Computed values

r2SCAN meta-GGA gives CaCuAuP (calcium copper gold phosphide) in P4/nmm, #129 a CIELAB lightness of 70, an a* (CIELAB colour) of -1, a colour coordinate b* of 6 and a C* of 6.

r2SCAN meta-GGA gives Sc12AgIn3 in P4/mmm a volume of 22.8 A^3/atom.

r2SCAN+rVV10 gives C6H8CdN6O6 in P21/c, #14 a ΔHf of -0.58 eV atom⁻¹.

r2SCAN+U+rVV10 predicts that KNiFe2Br8 (potassium nickel iron bromide) in P1, #1 has a CBM effective mass of 6.80 m₀.

r2SCAN meta-GGA predicts that CaCu2Ga2 intermetallic in P4/nmm, #129 has an abs. cross section per particle volume (small sphere in water, 400–700 nm) of 28 μm²/μm³ and an abs. cross section per particle volume (small sphere in water, 700–1350 nm) of 3.7 μm²/μm³.

r2SCAN meta-GGA gives NaCu2F6 in C2/m a magnetization M of 0.33 Bohr magnetons per atom.

r2SCAN+rVV10 predicts that Tl3Ho2BiTe6 (thallium holmium bismuth telluride) in C2/m, #12 has an electron DOS effective mass of 0.32 m₀, a 300 K effective density of conduction-band states NC of 4.5e+18 per cm³, a spacing of the two lowest CBs of 0.39 eV, an effective mass of holes of 0.29 m₀, an effective hole mass for density of states calculations of 0.29 m₀ and a valence-band effective DOS at room temperature of 4e+18 per cm³.

r2SCAN meta-GGA predicts that Ti2CoIr2AuAl2 in P-4m2 has a net magnetization of 0.20 T and a degree of spin polarisation at the Fermi energy of 38 %.

r2SCAN+U shifted to the HSE06 gap gives Zn2WO4 (zinc tungsten oxide) in C2/c, #15 a n at 589 nm along the indicatrix axis 52° from the crystallographic c axis of 2.91, an index of refraction along b at a wavelength of 589 nm of 2.91 and a 589 nm refractive index along an indicatrix axis inclined at 27° to a of 3.49.

r2SCAN+rVV10 predicts that CoSCl in C2/m has an in-plane electron mass of 0.65 m₀, an electron DOS effective mass of 1.4 m₀, a 300 K effective density of conduction-band states NC of 4e+19 per cm³, a spacing of the two lowest CBs of 0.34 eV, an effective mass of holes of 3.1 m₀ and a hole effective mass parallel to the layers of 3.3 m₀.

r2SCAN meta-GGA gives Ba2GaAl4Ge3 in P-4m2 an abs. cross section per particle volume (small sphere in water, 400–700 nm) of 12 μm²/μm³ and an abs. cross section per particle volume (small sphere in water, 700–1350 nm) of 5.0 μm²/μm³.

r2SCAN shifted to the HSE06 gap gives Ga4O3(BO3)2 in C2/m, #12 a 589 nm refractive index along an indicatrix axis inclined at 14° to a of 1.66, a n at 589 nm along the indicatrix axis 58° from the crystallographic c axis of 1.68 and an index of refraction along b at a wavelength of 589 nm of 1.72.

In the lab, CuAl2O4 (Fd-3m) shows a formation enthalpy of -1824 kJ/mol (powder, DSC of the reaction with CO). r2SCAN+U predicts that copper aluminate in P1, #1 has a ΔHf of -2.59 eV atom⁻¹.

r2SCAN+rVV10 gives RbAuSe2 (rubidium gold selenide) in Cmcm, #63 an energy above the convex hull of 77 meV per atom, a cohesive energy (E_coh) of 3.13 eV atom⁻¹, a crystallographic density Dx of 4.92 g/cc and a ΔHf (incl. SOC) of -0.621 eV atom⁻¹.

r2SCAN meta-GGA predicts that Li4GeTcO6 in C2, #5 has an effective hole mass parallel to b of 3.4 m₀, a hole effective mass mh* at 9° to the [10−1] axis of 8.2 m₀ and a hole effective mass mh* at 9° to the [101] axis of 16 m₀.

r2SCAN+U gives Co2Ti3V(PO4)6 in P1, #1 an average Bader volume per Co atom of 11.1 Å^3, an average Bader volume per Ti atom of 7.0 Å^3, an average Bader volume per V atom of 7.7 Å^3, an average Bader volume per P atom of 2.8 Å^3 and an average Bader volume per O atom of 15.2 Å^3.